Task: estimate the DFT (r2SCAN) result for InGa2AlAs4 (space group R3m) (on the lattice of InGa2AlP4).
Answer: mean distance to the nearest neighbour 2.396 Å and mean distance from the As site to its 4 nearest neighbours 2.416 Å

Task: estimate the PET-OMat-S (machine-learned potential) result for TaNbMo2Co12 (space group P-6m2) (remark: without LO-TO splitting).
Answer: top optical phonon 290 cm-1

Task: estimate the PBE0@PBE result for InGaAl2S6 (space group Pm).
Answer: computed smallest direct gap 3.309 eV

Task: estimate the DFT (PBEsol) result for ordered AlAs0.25Sb0.75 (space group R3m) (remark: without LO-TO splitting).
Answer: top optical phonon 353 cm-1

Task: estimate the DFT (PBEsol) result for TiNbNi4Al2 (space group R-3m) (on the lattice of TiNbRu4Al2).
Answer: density of states within about 0.2 eV of the Fermi level 0.905 states/eV per atom

Task: estimate the DFT (PBE) result for FeCo2Te4 (space group C2/m) (at 2.5 GPa).
Answer: lattice constant a 12.34 Å, lattice constant b 3.839 Å, lattice constant c 6.596 Å, density 8.440 g/cm³, mean distance to the nearest neighbour 2.541 Å and shortest distance from Te to its first shell of neighbours 2.518 Å

Q: What does PBE+D3(BJ) give for ordered Hf0.75Zr0.25Se2 (space group C2/m) (-0.8% biaxial strain in the (100) plane)?
A: The longest distance from Se to its first shell of neighbours is 2.678 Å and the strain normal to the (100) plane is 0.304 %.

Task: estimate the PBE+D3(BJ) result for Br2Cl3F3 (space group Cm) (remark: doubtful).
Answer: lattice constant b 6.629 Å

Task: estimate the MACE-MPA-0 (machine-learned potential) result for TiNbMo2 (space group Fm-3m).
Answer: longitudinal speed of sound in a polycrystal 5.259 km/s, transverse speed of sound in a polycrystal 2.088 km/s and elastic Debye temperature 276.3 K

Task: estimate the DFT (PBE) result for CsNdTi2O6 (space group P4/mmm).
Answer: energy of formation -2.87 eV/atom

Q: What does PET-OMat-S (machine-learned potential) give for B3NPAs (space group P3m1)?
A: The energy of formation is -0.03 eV/atom.

Task: estimate the GFN1-xTB (tight binding) result for ordered CuI0.25Cl0.75 (space group P-43m) (-2% biaxial strain in the (111) plane).
Answer: lowest optical phonon at the zone centre (negative if imaginary) 58.56 cm⁻¹

Q: What does DFT (r2SCAN) give for famatinite Ga0.75Al0.25As (+1.5% biaxial strain in the (100) plane, other dimensions held) (remark: without LO-TO splitting)?
A: The top optical phonon is 349 cm-1.

Task: estimate the PBE+U result for Mn2Co2Ta2O9 (space group P-3c1).
Answer: volume 11.7 Å³/atom

Q: What does DFT (PBEsol) give for scandium orthotantalate (space group Cmmm)?
A: The hole mass (harmonic mean over directions) is 2.112 m_e, the shear modulus (Hill average) is 95.18 GPa, the Young's modulus (Hill average) is 246.9 GPa, the Poisson's ratio (Hill average) is 0.297 and the longitudinal speed of sound in a polycrystal is 6.976 km/s.

Q: What does DFT (PBEsol) give for Li3SbNi2O6 (space group C2/m) (C2/m order with 67% unlike pairs)?
A: The largest spin moment on one atom is 1.559 μB.
Measurements on Li3SbNi2O6 (C2/m) find an ordered moment of 1.62 μB (for Ni, low-temperature neutron powder diffraction).

Task: estimate the DFT (PBEsol) result for CoPd (space group R-3m) (at 6 GPa).
Answer: density of states within about 0.2 eV of the Fermi level 1.054 states/eV per atom, mean Fermi velocity 3.651 10⁵ m/s, spin polarisation near the Fermi level -73.21 % and largest spin moment on one atom 1.860 μB
As measured, CoPd (phase not stated) at ambient pressure has an ordered moment of 2 μB (for Co, neutron diffraction).

Task: estimate the DFT (PBE) result for B1 lanthanum monoarsenide.
Answer: shear modulus (Hill average) 41.97 GPa, Young's modulus (Hill average) 104.0 GPa, elastic constant C11 154.3 GPa, elastic constant C12 22.64 GPa, elastic constant C44 30.81 GPa and Poisson's ratio (Hill average) 0.239

Q: What does PBE0@PBE give for wurtzite cadmium(II) telluride (space group P63mc) (-0.5% biaxial strain in the (0001) plane)?
A: The computed smallest direct gap is 2.202 eV.
In the lab, CdTe (P63mc) shows a band gap of 1.47 eV (film, UV-Vis absorption).

Task: estimate the DFT-LDA result for Sr2ZrPbO6 (space group P4/mmm) (on the lattice of Ba2ZrPbO6).
Answer: shear modulus (Hill average) 72.38 GPa, Young's modulus (Hill average) 183.0 GPa, elastic constant C11 222.9 GPa, elastic constant C12 103.5 GPa and elastic constant C13 62.91 GPa

Q: What does DFT (PBE) give for InGaAl2Sb4 (space group P-4m2)?
A: The shear modulus (Hill average) is 26.10 GPa, the Young's modulus (Hill average) is 65.63 GPa, the elastic constant C11 is 84.81 GPa, the elastic constant C12 is 17.80 GPa and the elastic constant C13 is 32.73 GPa.

Task: estimate the DFT-LDA result for MgLaYO4 (space group I4mm) (on the lattice of MgLaScO4).
Answer: hole mass (harmonic mean over directions) 2.079 m_e

Q: What does DFT (PBEsol) give for Sn8SSe3Te4 (space group C2/m)?
A: The density is 6.355 g/cm³, the mean distance to the nearest neighbour is 2.990 Å, the lattice constant a is 14.88 Å, the lattice constant b is 8.629 Å, the lattice constant c is 7.472 Å and the β of the conventional cell is 109.6 °.

Task: estimate the revPBE result for rhombohedral barium metatitanate (-3% uniaxial strain along [0001]).
Answer: computed smallest direct gap 2.260 eV
In the lab, unstrained BaTiO3 (tetragonal, P4mm) shows a smallest direct gap of 3.13 eV (single crystal, 298 K, from k^2 extrapolation, optical absorption edge).